First-principles data

We ran PBE+D3 on B2 LuIr [Pm-3m] and found that its lattice constant a is 3.323 Å. In the lab, LuIr (Pm-3m) shows a = 3.33 Å (CsCl type).
We ran B3LYP on BaCoF4 [Cmc21] and found that its calculated bandgap is 4.89 eV.
We ran optB86b-vdW on cerussite (PbCO3) and found that its calculated bandgap is 3.31 eV. As measured, it has a band gap of 4.4 eV.
When ErVO4 [I41/amd] is calculated with PBE0, the volume is 12.9 Å³ per atom. In experiments on ErVO4 (I41/amd), the volume is 13.17 Å³/atom (diffraction).